DFT results

| formula | symmetry | experiment | theory | remark | formation energy [eV/atom] |
|---|---|---|---|---|---|
| orthorhombic Hf2Ti2NbC4N | Imm2 | - | GGA-PBEsol | - | -1.09 |
| rhombohedral ReRu | R-3m | - | GGA-PBEsol | - | 0.06 |
| TaNb2 | Fmmm | - | GGA-PBEsol | doubtful: it includes the strain energy of another functional's geometry | 0.01 |
| zinc-blende mercury(II) sulfide | - | formation enthalpy = -54.26 kJ/mol (black, 298 K) | GGA-PBEsol | - | -0.18 |
| marcasite FeTe2 | Pnnm | formation enthalpy = -17.2 kcal/mol (298 K) | r²SCAN | doubtful: it includes the strain energy of another functional's geometry | -0.07 |
| trigonal TiTaW2 | P-3m1 | - | MS2 | doubtful: it includes the strain energy of another functional's geometry | -0.03 |
| O2-lithium cobalt dioxide | P63mc | LiCoO2 (R-3m): formation enthalpy = -679.6 kJ/mol (powder, 300 K) | GGA-PBE | doubtful: it includes the strain energy of another functional's geometry | -1.43 |
| cubic K2WCl6 (dipotassium hexachlorotungstate) | Fm-3m | formation enthalpy = -1380 kJ/mol (single crystal, 298 K) | r²SCAN | - | -1.53 |